r²SCAN0 predicts that the (001) surface of FeSi-type RuSi (P213) (11.7 Å film) has a calculated bandgap energy of 0.00 eV. Experimentally, bulk RuSi (P213) has a band gap of 0.31 eV (activated resistivity). PBEsol gives PbSnSSe(11-20) (R3m, #160) (8.4 Å thick film) an E_surf of 0.30 J m-2. optB88-vdW gives a 2D form of Sn2RhVTe6 (remark: doubtful: it includes the strain energy of another functional's geometry) an E_f of -0.07 eV/atom. PBEsol+D3(BJ) gives AlBAs2(11-20) (R3m, #160) (9.3 Å thick film) an IP of 4.85 eV. PBEsol predicts that InAl5As6 (Cm, #8) has a unit-cell parameter a of 15.07 Å, a lattice constant b of 4.056 Å, a length of lattice vector c of 9.676 Å and a conventional-cell β of 105.8 °. r2SCAN predicts that a neutral Co-on-Ir antisite in IrCoNiSi6 (Imm2) (36-atom cell) has an electronic density of states near the Fermi level (within about 0.4 eV) of 0.235 states/eV per atom. PBE+D3(BJ) predicts that Mg2CdZnO4 (P3m1, #156) (remark: doubtful) has an average high-frequency dielectric constant of 4.098. PET-OMat-S (machine-learned potential) gives InBP2 (R3m, #160) a min. optical phonon freq. at Γ (imag. as negative) of 104.2 cm-1. LDA gives LaCu3Ni2 (Cmmm) an E_f of -0.19 eV/atom. In experiments on LaCu3Ni2 (P6/mmm), the formation enthalpy is -107.5 kJ/mol (298 K). PBE gives a (0001) surface slab of Pb (approximately 15 Å thick, with Cd on the outermost Pb sites) an electron work function of 4.10 eV. LDA predicts that an Al dopant on a Si site (Al_Si) in HfVSi (P4/nmm, #129) (substitution level 1/8) (remark: doubtful: it includes the strain energy of another functional's geometry) has a substitution energy E_sub of 1.80 eV. SevenNet-l3i5 (machine-learned potential) gives SrGaAl2As (P3m1, #156) a bulk modulus of 49 GPa.